Calculated properties

MgIr2O4 (space group Fd-3m, cubic) | PET-OMAD-S (machine-learned potential) | cell volume per atom 11.5 Å³ per atom
Ag2Hf2O5 (space group P4/mmm, tetragonal) | DFT (PBE) | cell volume per atom 14.7 Å³ per atom
ordered Al0.25Ga0.75Bi (space group P-43m, cubic) | PET-OMAD-S (machine-learned potential) | cell volume per atom 31.8 Å³ per atom
rhombohedral BaTiO3 (space group R3m, rhombohedral), +2% biaxial strain in the (0001) plane | DFT (PBE) | cell volume per atom 14.0 Å³ per atom; vs observed: unstrained BaTiO3 (R3m): volume = 12.84 Å³/atom (diffraction)
BaPbZr2O6 (space group Pmm2, orthorhombic) | DFT-LDA | cell volume per atom 14.3 Å³ per atom
In3AlP2Sb2 (space group R3m), -1% uniaxial strain along [11-20] | DFT (PBE) | cell volume per atom 29.8 Å³ per atom
MoGeSi (space group I4mm, tetragonal), +1.5% biaxial strain in the (001) plane | DFT (PBEsol) | cell volume per atom 14.4 Å³ per atom
KFeSe2O8 (space group P321, trigonal) | PBE+U | cell volume per atom 16.6 Å³ per atom
TaNb2C3 (space group C2/m, monoclinic), C2/m order | PET-OMat-S (machine-learned potential) | cell volume per atom 11.4 Å³ per atom
GaAl5N6 (space group P3m1) | PET-MAD-S 1.6 (machine-learned potential) | cell volume per atom 10.6 Å³ per atom
RbCuTiN2 (space group P-4m2, tetragonal) | PET-MAD-S 1.6 (machine-learned potential) | cell volume per atom 16.8 Å³ per atom
Bi4AsO4I (space group C2/m, monoclinic) | DFT (PBEsol) | cell volume per atom 19.5 Å³ per atom
ordered PtGe0.25Si0.75 (space group Pm, monoclinic) | MACE-MPA-0 (machine-learned potential) | cell volume per atom 15.6 Å³ per atom
RhTe2 (space group Pnnm, orthorhombic), -0.5% uniaxial strain along [010] | DFT (PBEsol) | cell volume per atom 23.4 Å³ per atom; vs observed: unstrained RhTe2 (Pa-3): volume = 22.27 Å³/atom (diffraction)
In5AlSb6 (space group Cm, monoclinic), +0.75% uniaxial strain along [010] | DFT (PBE) | cell volume per atom 35.5 Å³ per atom
ordered In0.5Ga0.5S (space group P6_3mc, hexagonal) | PET-OMAD-S+D3(BJ) (machine-learned potential) | cell volume per atom 22.3 Å³ per atom